Cs₄H₃F in I4/mmm by r²SCAN => min. optical phonon freq. at Γ (imag. as negative) 33.88 cm^-1
Ca₂LaRuO₆ in P1̄, on the lattice of Ba2LaRuO6 by WC => largest atomic spin magnetic moment 1.940 μ_B
In₂NSb in Pmc2₁ by PBEsol => density of states within about 0.2 eV of the Fermi energy 0.247 states/eV per atom
epsilon-TaN in P6̄2m by WC => average volume per atom 11.3 Å³/atom [measured: volume = 11.34 Å³/atom (diffraction)]
RhCu4Al5 in P4/m by PBEsol => elastic stiffness c33 193.9 GPa, elastic stiffness c44 107.5 GPa, ν (Hill average) 0.308, longitudinal wave speed cL in a polycrystal 6.086 km s⁻¹, vt (polycrystal) 3.203 km s⁻¹, θD from elastic constants 454.4 K
Na2CuAs in Cmcm, -2% uniaxial strain along [001] by r²SCAN => theoretical band gap Eg 0.83 eV
InY₂Ag in P4/mmm by PBEsol => B0 70 GPa
ordered Al₀.₅In₀.₅SiS₃ in Cm, +2.4% uniaxial strain along [100], other dimensions held by rVV10 => strain energy 2.247 meV atom⁻¹, applied uniaxial stress (σ > 0 for tension) 1.305 GPa